Computed values

According to MACE-MPA-0+D3(BJ) (machine-learned potential), strontium pyrovanadate (Sr2V2O7) (space group #63) has an average volume per atom of 12.2 Å³ per atom. As measured, Sr2V2O7 (P41) has a volume of 14.50 Å³/atom (diffraction).
According to SevenNet-0 (machine-learned potential), Mg4ZrAg5 (space group #123) (+0.5% biaxial strain in the (110) plane) has an average volume per atom of 19.0 Å³ per atom.
At the Stillinger-Weber (force field) level, ordered Hg0.4Cd0.6Te (space group #160) (+1% biaxial strain in the (11-20) plane) shows an average volume per atom of 34.3 Å³ per atom.
At the HSE06 level, Zr4Pd3Au (space group #6) shows an average volume per atom of 19.3 Å³ per atom.
According to r²SCAN, Rb3CoH6 (space group #225) has an average volume per atom of 15.3 Å³ per atom.
According to PBEsol, KRb3Li4Te4 (space group #42) has an average volume per atom of 30.9 Å³ per atom.
At the r²SCAN level, Ag2B2S2TeSe (space group #5) shows an average volume per atom of 18.5 Å³ per atom.
At the BEEF-vdW level, chalcopyrite-type zinc tin antimonide (-1.5% uniaxial strain along [100]) shows an average volume per atom of 33.4 Å³ per atom.
At the r²SCAN level, Ca2Sc3Se6 (space group C2/m) shows an average volume per atom of 24.4 Å³ per atom.
At the r2SCAN+D3(BJ) level, C2H6Hg (space group P21/c) shows an average volume per atom of 10.5 Å³ per atom.
At the Stillinger-Weber (force field) level, Cd7Se5Te2 (space group R3m) shows an average volume per atom of 29.4 Å³ per atom.
According to SevenNet-0 (machine-learned potential), Ga6P2AsSb3 (space group #156) has an average volume per atom of 25.6 Å³ per atom.
According to HSE06, InAsS3Se (space group #1) has an average volume per atom of 27.8 Å³ per atom.
At the BEEF-vdW level, KPtAu3C6N6 (space group #149) shows an average volume per atom of 20.2 Å³ per atom.
According to rev-vdW-DF2, Pt3SSe5 (space group #157) (+1% uniaxial strain along [11-20]) has an average volume per atom of 20.3 Å³ per atom.
At the PET-OMat-S (machine-learned potential) level, Ti2Mo8AlNi (space group #2) shows an average volume per atom of 15.4 Å³ per atom.
According to PET-MAD-S 1.6 (machine-learned potential), Rh2Pt4In7Sn (space group #6) (+0.8% uniaxial strain along [100]) has an average volume per atom of 20.9 Å³ per atom.
At the PBEsol level, La2Pt3Pd4 (space group #69) shows an average volume per atom of 18.4 Å³ per atom.
According to r²SCAN, Cr3Au7 (space group #12) (remark: not the ground state) has an average volume per atom of 17.0 Å³ per atom.
According to r2SCAN+rVV10, ordered Ti3Te0.5S0.5 (space group #38) (Amm2 order with 67% unlike pairs) has an average volume per atom of 16.6 Å³ per atom.
According to PBEsol, Ti3GaC (space group Pm-3m) (-3% biaxial strain in the (001) plane) has an average volume per atom of 13.3 Å³ per atom.
According to LDA, CdO (space group Pm-3m) has an average volume per atom of 11.5 Å³ per atom. Measurements on CdO (Fm-3m) find a volume of 12.94 Å³/atom (diffraction).
At the r²SCAN level, V5Ga4 (space group #139) shows an average volume per atom of 14.0 Å³ per atom.
At the SevenNet-l3i5 (machine-learned potential) level, NaGaPH (space group #186) shows an average volume per atom of 17.5 Å³ per atom.